PET-MAD-S 1.6+D3(BJ) (machine-learned potential) gives sodium sulfhydrate (P2₁/m) (+5.4% shear strain between [001] and [010]) a minimum optical phonon frequency ω_min at the Γ point (imaginary modes negative) of 86.25 cm-1.
r2SCAN meta-GGA predicts that a two-dimensional crystal of Al₂SeS has a minimum optical phonon frequency ω_min at the Γ point (imaginary modes negative) of 77.05 cm-1.
PET-OMAD-S (machine-learned potential) gives Ga₂AlBAs₄ (P3m1) (-4.5% uniaxial strain along [1-100]) a minimum optical phonon frequency ω_min at the Γ point (imaginary modes negative) of 45.49 cm-1.
MACE-MPA-0 (machine-learned potential) predicts that HfMo₂ intermetallic (Fd3̄m) has a minimum optical phonon frequency ω_min at the Γ point (imaginary modes negative) of 101.9 cm-1.
r²SCAN+D3(BJ) predicts that tetragonal barium metatitanate (P4mm) (+2.4% biaxial strain in the (100) plane, other dimensions held) has a minimum optical phonon frequency ω_min at the Γ point (imaginary modes negative) of -230.8 cm-1.
DFT (PBE) predicts that wurtzite aluminium arsenide has a minimum optical phonon frequency ω_min at the Γ point (imaginary modes negative) of 70.77 cm-1, a mean high-frequency relative permittivity of 9.488 and an orientationally averaged refractive index in the long-wavelength limit of 3.080. As measured, AlAs (F-43m) has an electronic permittivity of 8.16 and a refractive index of 3.1 (at 676.6 nm).
DFT-LDA gives B2AsSb (P-4m2) (+2% biaxial strain in the (001) plane) a minimum optical phonon frequency ω_min at the Γ point (imaginary modes negative) of 155.8 cm-1.
PET-OMAD-S (machine-learned potential) predicts that Ta2NbW3 (Cmmm) has a minimum optical phonon frequency ω_min at the Γ point (imaginary modes negative) of 50.19 cm-1.
DFT (PBEsol) predicts that Mg₆WSeO₁₂ (R3̄) has a minimum optical phonon frequency ω_min at the Γ point (imaginary modes negative) of 131.3 cm-1.
revPBE gives AuCu₂ intermetallic (P3̄m1) (-2% uniaxial strain along [0001]) a minimum optical phonon frequency ω_min at the Γ point (imaginary modes negative) of 73.33 cm-1.
DFT-LDA gives altaite (lead monotelluride) (+0.8% biaxial strain in the (111) plane) a minimum optical phonon frequency ω_min at the Γ point (imaginary modes negative) of 42.41 cm-1.
MACE-MPA-0 (machine-learned potential) gives SiGe (Cm) (at 0.5 GPa) a minimum optical phonon frequency ω_min at the Γ point (imaginary modes negative) of 99.96 cm-1.